Simulation summary

Within PBEsol, beta-NaFeO2-type ZnGeN₂(010) (12.8 Å film) is found to have a specific surface energy of 1.82 J/m².

Within PET-MAD-S 1.6 (machine-learned potential), V₂Rh₃ (space group Immm) (remark: without LO-TO splitting) is found to have an ω_max(Γ) of 255 cm⁻¹.

Hf₈C₃N₄ (space group C2/m) was studied in OFR2, where its density of states within about 0.4 eV of the Fermi energy equals 0.245 states/eV per atom.

Experiment gives bulk CsAgSe4 (P212121) a band gap of 1.63 eV (optical diffuse reflectance). Within HSE06, CsAgSe₄(001) (space group P2₁2₁2₁) (13.9 Å film) is found to have a calculated smallest valence-to-conduction band gap at the same k-point of 2.049 eV.

Within r2SCAN, a neutral Sn-on-Au antisite (6-fold site) in Au7GaSn2Sb2 (space group I4/mmm) (24-atom cell) is found to have a mean radial displacement of the defect's first coordination shell (positive outward) of 0.121 Å and a maximum host-atom displacement Δr_max of 0.785 Å.

Within r2SCAN-L, a neutral missing Pd atom (v_Pd) in MgZrPd₂ (space group P4/mmm) (32-atom cell) is found to have a density of states within about 0.4 eV of the Fermi energy of 0.762 states/eV per atom.

The (10-10) surface of SrSn2Se3 (space group P-3m1) (14.8 Å film) was studied in r2SCAN, where its VBM depth below vacuum equals 4.78 eV.

CsRbI₂Cl₁₂ (space group R3̄m) was studied in LDA, where its average volume per atom equals 27.3 A^3/atom.